Q: What does PBEsol give for Fe3InSn2 [P6/mmm] (at 16 GPa)?
A: The density of states within about 0.4 eV of the Fermi energy is 0.565 states/eV per atom and the maximum atom-resolved spin moment is 1.669 μB.

Q: What does PBEsol+DMFT give for Ti2Co3Ag2 [R3m]?
A: The maximum long-time d-shell magnetic moment in the paramagnetic phase is 1.775 μB and the largest equal-time local magnetic moment of any d shell is 1.924 μB.

Q: What does HSE12 give for C6H8I4Hg2N2 [P-1] (at 2 GPa)?
A: The calculated band-gap energy is 3.10 eV.

Task: estimate the HSE06 result for Ti15In6Bi2As [Fmmm].
Answer: calculated band-gap energy 0.00 eV

Q: What does r2SCAN give for anti-K2NiF4-type Ca4Bi2O (+1.5% uniaxial strain along [100])?
A: The electron effective mass is 0.24 m₀.

Q: What does PBEsol+DMFT give for Zr4CrN5 [R-3m] (+3.6% uniaxial strain along [0001], other dimensions held)?
A: The calculated band-gap energy is 0.00 eV.

Q: What does PBEsol give for In6WO12 [R-3] (+1.5% biaxial strain in the (11-20) plane)?
A: The V/N is 12.5 Å³ per atom.
When unstrained In6WO12 (R-3) is measured, the volume is 12.19 Å³/atom (diffraction).

Task: estimate the r2SCAN result for Rb2NbBr2I4 [I4/mmm] (remark: doubtful: a missing or small moment may come from starting with too little spin, or none).
Answer: density of states within about 0.2 eV of the Fermi energy 0.925 states/eV per atom